When cristobalite-type boron arsenate is calculated with r²SCAN, the volume is 11 Å^3/atom. Experiment gives it a volume of 11.26 Å³/atom (diffraction).

When Fe3O2Br5 in C2, #5 is calculated with r²SCAN+U+rVV10, the volume is 29 Å^3/atom.

We ran r²SCAN+rVV10 on NaMnSb in P4/nmm, #129 and found that its ΔE_f is -0.5 eV atom⁻¹.

We ran r²SCAN on CaCo2Zn2 in I4/mmm, #139 and found that its volume is 17 Å^3/atom.

We ran r²SCAN+rVV10 on SiAs2O5 in P-421m and found that its ΔE_f is -1.9 eV atom⁻¹.

When chalcopyrite magnesium silicon phosphide is calculated with r²SCANh, the ΔE_f is -0.5 eV atom⁻¹.

We ran HSE on alpha-hafnium nitride bromide and found that its calculated smallest direct band-gap energy E_g,dir is 3.23 eV.

We ran r²SCAN+rVV10 on Pb3HgBr6 in P-3m1, #164 and found that its magnetic moment is 0.0 μB/atom.

When nickel monoaluminide (NiAl) in P2_13, #198 is calculated with GGA-PBE, the ρ is 5.75 g/cm³, the energy above the lowest-energy combination of other phases is 24 meV/atom, the atomization energy per atom is 4.73 eV atom⁻¹ and the DOS at the Fermi level is 0.32 per eV per atom. Experimentally, NiAl (Pm-3m) has a density of 5.9 g/cm³ (298 K).

We ran r²SCAN on Cs2SnTe3 in C2/m, #12 and found that its ΔE_f is -0.9 eV atom⁻¹.

We ran r²SCAN+rVV10 on CsAl2F7 in P2/c, #13 and found that its ΔE_f is -3.8 eV atom⁻¹.

We ran r²SCAN on HgTl in Pm-3m, #221 and found that its calculated energy band gap is 0.0 eV.

We ran r²SCAN on KZn3InO5 in R3m, #160 and found that its volume is 13 Å^3/atom.

When Hf3Se2S4 in P-3m1 is calculated with r²SCAN+rVV10, the volume is 23 Å^3/atom.

When Ti5Nb4Ga in P4/mmm, #123 is calculated with GGA-PBE, the magnetic moment is 0.0 μB/atom.

We ran r²SCAN on NaLiAu2Ge2 in Imm2, #44 and found that its volume is 19 Å^3/atom.